{"compound": "Ga4P3As", "space_group": "Amm2", "method": "GFN1-xTB (tight binding)", "volume [Å³/atom]": 23}
{"compound": "orthorhombic CoPd2Ni", "space_group": "Pmmm", "method": "DFT-LDA", "volume [Å³/atom]": 12}
{"compound": "trigonal Si6Sn5Ge", "space_group": "P31m", "method": "SevenNet-l3i5 (machine-learned potential)", "volume [Å³/atom]": 27}
{"compound": "CoNiSi4", "space_group": "C2/m", "method": "DFT (PBEsol)", "volume [Å³/atom]": 13}
{"compound": "cubic TaW", "space_group": "Pm-3m", "method": "DFT (PBE)", "volume [Å³/atom]": 17}
{"compound": "In2GaN2As", "space_group": "Imm2", "method": "PET-OMat-S (machine-learned potential)", "volume [Å³/atom]": 18}
{"compound": "Pd6Ge2Si", "space_group": "P-62m", "method": "MACE-MPA-0 (machine-learned potential)", "volume [Å³/atom]": 15}
{"compound": "tetragonal Au2Cu2InSn", "space_group": "I4mm", "method": "DFT (PBEsol)", "volume [Å³/atom]": 18}
{"compound": "tetragonal Hf4AlGe", "space_group": "I422", "method": "PET-OMat-S (machine-learned potential)", "volume [Å³/atom]": 20}
{"compound": "monoclinic Sn4GeCSi10", "space_group": "Cm", "method": "DFT (PBEsol)", "volume [Å³/atom]": 22}
{"compound": "monoclinic W3Ge2Si4", "space_group": "C2/m", "method": "DFT (PBEsol)", "volume [Å³/atom]": 14}
{"compound": "rhombohedral SbAsI6", "space_group": "R3", "method": "PET-OMAD-S+D3(BJ) (machine-learned potential)", "volume [Å³/atom]": 35}
{"compound": "monoclinic InAlO3", "space_group": "C2/m", "method": "DFT (PBEsol)", "volume [Å³/atom]": 11}
{"compound": "cubic Cs2SeBr6", "space_group": "Fm-3m", "method": "r2SCAN meta-GGA", "volume [Å³/atom]": 36}
{"compound": "MgCdSnGeO6", "space_group": "R3", "method": "SevenNet-0+D3(BJ) (machine-learned potential)", "volume [Å³/atom]": 12}
{"compound": "LaCu3Ni2", "space_group": "Cmmm", "method": "DFT (PBEsol)", "volume [Å³/atom]": 15}
{"compound": "rhombohedral Mg8As4Br3Cl", "space_group": "R-3m", "method": "PBE+D3", "volume [Å³/atom]": 23}
{"compound": "monoclinic IClF6", "space_group": "Cm", "method": "rev-vdW-DF2", "volume [Å³/atom]": 16}
{"compound": "rutile HfO2", "method": "DFT-LDA", "volume [Å³/atom]": 12, "experiment": "HfO2 (P21/c): volume = 11.53 Å³/atom (diffraction)"}
{"compound": "TiNbFe4", "space_group": "P63mc", "method": "PET-OMat-S (machine-learned potential)", "volume [Å³/atom]": 13}
{"compound": "cubic Si3C5", "space_group": "P-43m", "method": "MACE-MPA-0 (machine-learned potential)", "volume [Å³/atom]": 9}
{"compound": "monoclinic LiCa4GaAs4", "space_group": "Cm", "method": "PET-OMat-S (machine-learned potential)", "volume [Å³/atom]": 25}
{"compound": "orthorhombic Co6Fe4NiPt", "space_group": "Fmm2", "method": "DFT (PBEsol)", "volume [Å³/atom]": 11}
{"compound": "monoclinic ordered ZnS0.5Se0.5", "space_group": "Cm", "method": "MACE-MPA-0 (machine-learned potential)", "volume [Å³/atom]": 22}